Calculated properties

| crystal | symmetry | system | functional | remark | result | observed |
|---|---|---|---|---|---|---|
| LiFeP | P4/nmm | - | DFT (PBE) | - | mean density of states in a window of roughly ±0.4 eV centred on E_F 0.496 states/eV per atom | - |
| TiNbC2 | P4/mmm, No. 123 | O(i)⁰, supercell size: 32 atoms | DFT (PBEsol) | - | mean density of states in a window of roughly ±0.4 eV centred on E_F 0.305 states/eV per atom | - |
| InGaTe2 | P63mc | sheet, 3 layers | PBE+D3(BJ) | - | cleavage energy 0.31 J/m2 | - |
| NbSF2 | P4/mmm, No. 123 | Ta(Nb), 1 in every 8 substituted | DFT (PBEsol) | - | substitutional energy -0.01 eV | - |
| CsErS4 | P4/nbm | - | DFT (PBEsol) | not the ground state | magnetic moment per atom 0.46 Bohr magnetons per atom | - |
| Al4P2S3 | P-6m2 | (11-20) surface, 7.5 Å film | DFT (PBE) | - | E_vac − E_F 5.53 eV | - |
| BiNbO4 (bismuth niobate) | P2/c, No. 13 | (010) facet, film 11.5 angstroms in thickness | DFT (PBE) | - | ionization potential (IP) 7.01 eV | - |
| ordered W0.5Mo0.5O2 | P-6m2, No. 187 | Cl(O) (next to 3 W), 6.25% Cl doping | PBE+D3(BJ) | - | cell spin magnetic moment 1 μ_B; largest single-site spin moment (m_max) 0.162 μ_B | - |
| InBi (indium bismuthide) | - | thin (100)-oriented layer, around 12 angstroms thick, outermost bismuth swapped out for antimony | DFT (PBEsol) | - | E_vac − E_F 4.28 eV | - |
| (0001) corundum-type indium oxide surface | R-3c, No. 167 | film 4.8 angstroms in thickness | DFT-LDA | - | γ_surf 1.44 J/m2 | - |
| Cu3Au-type HfRh3 | - | Sc(Hf), 1 in every 8 substituted | r2SCAN meta-GGA | - | lattice parameter along the a axis 3.912 Å; mean dopant-site bond length (CN = 12) 2.773 Å; atomic volume change ΔΩ/Ω_0 -0.054 % | - |
| ordered SnS1.5Se0.5 | P21/m, No. 11 | atomically thin sheet, 1L | SevenNet-0+D3(BJ) (machine-learned potential) | - | cleavage energy 0.29 J/m2 | - |
| ScV2Ni2N5 | Cmmm, No. 65 | - | r2SCAN meta-GGA | doubtful: it includes the strain energy of another functional's geometry | mixing energy relative to ScV4N5 and ScNi4N5 in the P4/mmm structure -76.53 meV per atom | - |
| ZrGeO4 | Cmmm | neutral Zr-on-Ge antisite, 24-atom cell, from the pure elements | DFT (PBEsol) | - | E_f -5.11 eV | - |
| KAgGeF6 | F-43m, No. 216 | Va(Ge)⁰, vs. pure elements, 36 atoms/cell | DFT (PBE) | - | E_f 9.26 eV | - |
| ZrWAlC | P-6m2 | Nb substituting for Zr, 1 in 8 | DFT (PBEsol) | - | mean density of states in a window of roughly ±0.4 eV centred on E_F 0.481 states/eV per atom | - |
| (010) RhCo2 surface | Immm, No. 71 | film 9.0 angstroms in thickness | DFT (PBEsol) | - | mean density of states in a window of roughly ±0.2 eV centred on E_F 1.477 states/eV per atom; spin polarization near the Fermi level -54.78 %; largest single-site spin moment (m_max) 1.962 μ_B | - |
| TiO2 (titanium dioxide) | Pnma, No. 62 | (001) facet, film 9.0 angstroms in thickness | DFT (PBEsol) | - | computed lowest direct band-gap energy E_dir 2.840 eV | bulk TiO2 (anatase, I41/amd): smallest direct gap = 3.98 eV (experiment quoted from earlier work) |
| ordered AlP0.25As0.75 | Amm2, No. 38 | - | DFT (PBEsol) | - | volume per atom 22.3 Å³/atom | - |
| MoWS4 | Cm | sheet, 3 layers | PBE+D3(BJ) | - | m_h* (harmonic average over directions) 0.731 mₑ | - |
| (11-20) InBNP surface | P3m1, No. 156 | film 6.8 angstroms in thickness | DFT (PBE) | - | E_vac − E_CBM 4.35 eV | - |
| 2H ε-gallium selenide | - | Ge(Ga) (site 1 of 2), 25% Ge doping | PBE+D3(BJ) | - | computed occupied-unoccupied gap 0.000 eV | - |
| PbSiGe2 | P-4m2, No. 115 | Bi(Si), 1 in every 8 substituted | DFT-LDA | - | mean density of states in a window of roughly ±0.4 eV centred on E_F 0.179 states/eV per atom | - |
| FeTeSe | Pmn21, No. 31 | - | DFT (PBE) | - | incompressibility 106 GPa | - |